DFT results

When iron antimonate (FeSbO₄) (space group I4₁md, No. 109) is calculated with r2SCAN+U+rVV10, the mean atomic volume is 11.0 A^3/atom.
When Mn2Co2Si (space group R-3m) is calculated with DFT-r2SCAN, the mean atomic volume is 11.6 A^3/atom.
Experiment gives SrO2 (I4/mmm) a volume of 13.76 Å³/atom (diffraction). We ran DFT-r2SCAN on strontium peroxide (SrO₂) (space group P6̄m2, No. 187) and found that its mean atomic volume is 16.5 A^3/atom.
We ran r2SCAN+rVV10 on ZnAl2GeSe6 (space group P1) and found that its mean atomic volume is 24.6 A^3/atom.